crystal; space group; theory; average volume per atom [Å^3/atom]; experiment
ScPt; Cmcm; HSE06; 18.6; ScPt (Pm-3m): volume = 17.45 Å³/atom (diffraction)
AuI; F-43m; PET-OMAD-S+D3(BJ) (machine-learned potential); 31.2; AuI (P42/ncm): volume = 32.48 Å³/atom (diffraction)